Calculated properties

Calculations on SnGeBi4Te8 (Cm) with PET-OMat-S+D3(BJ) (machine-learned potential) yield a shear modulus (Hill average) of 17.20 GPa, a Young's modulus (Hill average) of 45.48 GPa and a Poisson's ratio (Hill average) of 0.322.
With optB88-vdW, we obtain for trigonal HfTiSe4 (P-3m1) a formation energy of -1.32 eV per atom.
With PBE+D3(BJ), we obtain for MoTe2 (P21/m) a volume of 24.0 Å³ per atom. When MoTe2 (P63/mmc) is measured, the volume is 24.96 Å³/atom (diffraction).
With PBE0@PBE, we obtain for the hexagonal MgTe(10-10) surface (P63mc) (d_slab = 8.0 Å) an ionization energy of 6.51 eV.